{"compound": "C3H5As3O8", "space_group": "Cmc2_1", "method": "evGW0@PBEsol", "theoretical energy gap [eV]": 4.49}
{"compound": "WNi2Zn3", "space_group": "P4/mmm", "method": "HSE06", "theoretical energy gap [eV]": 0.00}
{"compound": "SnPbGe4Si10", "space_group": "Amm2", "method": "evGW@r2SCAN", "theoretical energy gap [eV]": 0.79}
{"compound": "C14H14N4O6", "space_group": "P-1", "method": "HISS", "theoretical energy gap [eV]": 4.21}
{"compound": "Ca2ScPt7P3", "space_group": "I-4m2", "method": "r2SCAN", "theoretical energy gap [eV]": 0.00}
{"compound": "SrZrIrAl", "space_group": "F-43m", "method": "HSEsol", "theoretical energy gap [eV]": 1.12}
{"compound": "LaAuO2", "space_group": "Pnnm", "system": "+1.5% (010) biaxial strain, out-of-plane dimension fixed", "method": "r2SCAN", "theoretical energy gap [eV]": 2.70}
{"compound": "LiSbO2", "space_group": "P4/nmm", "method": "LDA", "theoretical energy gap [eV]": 0.88}
{"compound": "Al6BAs7", "space_group": "R3m", "system": "+2.25% (0001) biaxial strain, out-of-plane dimension fixed", "method": "HSE06", "theoretical energy gap [eV]": 0.94}
{"compound": "Pd3S", "space_group": "Cmcm", "system": "-3% uniaxial strain along [100]", "method": "HSE06", "theoretical energy gap [eV]": 0.00}
{"compound": "ZrRuCoGa", "space_group": "P-42m", "method": "PBEsol", "theoretical energy gap [eV]": 0.00}
{"compound": "K2Ti4O9", "space_group": "C2/m", "system": "P = 4 GPa", "method": "HSE06", "theoretical energy gap [eV]": 4.96, "measured": "K2Ti4O9 (C2/m) at ambient pressure: band gap 3.54 eV (optical absorption edge)"}